ThAu2Ge2 (space group P4/nmm) | DFT (PBEsol) (remark: doubtful) | density of states within about 0.2 eV of the Fermi energy: 0.327 states/eV per atom
Hg<sub>5</sub>S<sub>3</sub>SeTe (space group #44) | PET-OMat-S+D3(BJ) (machine-learned potential) | volume per atom: 28 Å³ per atom
cubic elpasolite Cs<sub>2</sub>NaGdF<sub>6</sub> | PBE+U | maximum local spin moment: 6.830 μ_B
TiHfO<sub>4</sub> (titanium hafnium oxide) (space group #216) | PET-MAD-S 1.6 (machine-learned potential) | volume per atom: 27 Å³ per atom
ScBi<sub>2</sub>GaO<sub>6</sub> (scandium bismuth gallium oxide) (space group #148) | MACE-MPA-0 (machine-learned potential) | minimum optical phonon frequency ω<sub>min</sub> at the Γ point (imaginary modes negative): 85.81 cm-1
Fe (space group #225) | DFT (PBE) (remark: doubtful) | volume per atom: 10 Å³ per atom; vs experiment: Fe (Im-3m): volume = 11.64 Å³/atom (10 K, diffraction)
PbTe (space group P63/mmc) | WC | ΔH<sub>f</sub>: -0.2 eV per atom; vs experiment: PbTe (Fm-3m): formation enthalpy = -70.7 kJ/mol (298 K)
B2 TiFe, ε<sub>biax</sub> = +1.2% in the (001) plane | PET-OMat-S (machine-learned potential) | ΔE vs. the undeformed cell: 4.386 meV per atom | ⟨σ<sub>∥</sub>⟩ (tension positive): 4.495 GPa
intermetallic SrAl<sub>4</sub> (space group #139), ε_[001] = +3%, uniaxial | DFT (PBE) | ΔE vs. the undeformed cell: 6.067 meV per atom | uniaxial normal stress (compression negative): 2.868 GPa
KCaZrBiO<sub>6</sub> (space group #216), using the KCaZrNbO<sub>6</sub> cell parameters | DFT (PBEsol) (remark: without LO-TO splitting) | maximum zone-center phonon frequency (no LO-TO splitting): 888 cm-1
geikielite (MgTiO3) (space group R-3) | DFT (PBEsol) | volume per atom: 10 Å³ per atom; vs experiment: volume = 10.25 Å³/atom (diffraction)
B<sub>3</sub>Al<sub>2</sub>Sb<sub>5</sub> (space group #119), ε<sub>biax</sub> = +0.5% in the (001) plane | DFT (PBE) | ΔE vs. the undeformed cell: 0.454 meV per atom | ⟨σ<sub>∥</sub>⟩ (tension positive): 0.643 GPa
chalcopyrite CuInSe<sub>2</sub>, ε_[001] = +2%, uniaxial | DFT (PBE) | volume per atom: 25 Å³ per atom; vs experiment: unstrained CuInSe2 (I-42d): volume = 24.30 Å³/atom (293 K, diffraction)
Re4SeTe7 (space group P3m1) | rev-vdW-DF2 | calculated energy band gap: 0.0 eV
Li2Co3TaO8 (space group R-3m), +2% uniaxial strain along [0001], other dimensions held | DFT (PBE) | hole conductivity effective mass (directional harmonic mean): 2.464 mₑ
MgO (magnesium oxide), two-dimensional (2D) nanosheet | r2SCAN meta-GGA | ionisation energy: 5.2 eV
AlF<sub>3</sub> (aluminum fluoride) (space group #221), ε<sub>biax</sub> = +0.75% in the (111) plane | DFT (PBEsol) | unit-cell edge length a: 3.618 angstrom | crystallographic density D<sub>x</sub>: 2.946 g/cm^3 | average nearest-neighbour interatomic distance: 1.809 angstrom | shortest center-to-vertex distance in the Al coordination polyhedron: 1.809 angstrom | first-shell Al bond distance (max.): 1.809 angstrom | relative change in the (111) interplanar spacing: -0.696 %; vs experiment: unstrained AlF3 (trigonal, R-3c): density = 3.1 g/cm³
MnP<sub>2</sub>O<sub>7</sub> (space group #176), FM state | DFT-LDA | magnetization M: 0.3 μ_B/atom
marcasite-type NiSb<sub>2</sub>, ε<sub>biax</sub> = +1.6% in the (010) plane | PET-MAD-S 1.6 (machine-learned potential) | minimum optical phonon frequency ω<sub>min</sub> at the Γ point (imaginary modes negative): 80.27 cm-1
MgCoO2 (space group Pmn21) | DFT (PBEsol) (remark: not the ground state) | crystallographic density D<sub>x</sub>: 3.965 g/cm^3 | average nearest-neighbour interatomic distance: 1.928 angstrom | unit-cell edge length a: 3.239 angstrom | b lattice parameter: 5.476 angstrom | unit-cell parameter c: 5.441 angstrom | mean distance between the cobalt site and the 4 closest atoms: 1.958 angstrom
Ruddlesden-Popper Ba<sub>2</sub>SnO<sub>4</sub> (space group #139), under biaxial strain of -3.6% in the (001) plane, other dimensions fixed | vdW-DF-C09 (remark: without LO-TO splitting) | maximum zone-center phonon frequency (no LO-TO splitting): 767 cm-1
Mn2Co2N (space group P4/mmm) | WC | magnetization M: 1.2 μ_B/atom
CsCdBr3 (space group P63/mmc) | HSE06@PBE | calculated minimum vertical band gap: 3.978 eV; vs experiment: optical gap = 4.1 eV (experimental value quoted from earlier work)
HfZr<sub>2</sub>TiO<sub>8</sub> (hafnium zirconium titanium oxide) (space group #115) | SevenNet-l3i5 (machine-learned potential) | ΔH<sub>f</sub>: -3.2 eV per atom
MgCd<sub>3</sub>Zn<sub>4</sub>O<sub>8</sub> (magnesium cadmium zinc oxide) (space group #156), ε<sub>biax</sub> = -2% in the (0001) plane | DFT (PBEsol) (remark: doubtful: the gap is so narrow that the bands may be inverted) | electron effective mass m*: 0.08 mₑ
Ca2Mn2N (space group P4/mmm) | DFT (PBE) | volume per atom: 19 Å³ per atom
LaY<sub>2</sub>LuO<sub>6</sub> (lanthanum yttrium lutetium oxide) (space group #8), under biaxial strain of +1.5% in the (100) plane, other dimensions fixed | DFT (PBE) | average nearest-neighbour interatomic distance: 2.257 angstrom | shortest center-to-vertex distance in the O coordination polyhedron: 2.200 angstrom | first-shell O bond distance (max.): 2.596 angstrom
WMoS<sub>2</sub>Se<sub>2</sub> (space group #187), under 6 GPa | SevenNet-l3i5+D3(BJ) (machine-learned potential) | minimum optical phonon frequency ω<sub>min</sub> at the Γ point (imaginary modes negative): 27.28 cm-1
tetragonal LiYO<sub>2</sub> | DFT (PBEsol) | C<sub>11</sub>: 236.5 GPa | C<sub>12</sub>: 126.0 GPa | C<sub>13</sub>: 79.23 GPa | C<sub>33</sub>: 87.04 GPa
intermetallic Ag<sub>6</sub>ZnIn (space group #123) | PET-MAD-S 1.6 (machine-learned potential) | volume per atom: 18 Å³ per atom
wurtzite GaSb, -1.5% uniaxial deformation along [11-20], cell otherwise fixed | DFT (PBEsol) | minimum optical phonon frequency ω<sub>min</sub> at the Γ point (imaginary modes negative): 35.57 cm-1
intermetallic Na<sub>8</sub>Al<sub>3</sub>InPb<sub>4</sub> (space group #187) | PET-MAD-S 1.6 (machine-learned potential) | ΔH<sub>f</sub>: -0.1 eV per atom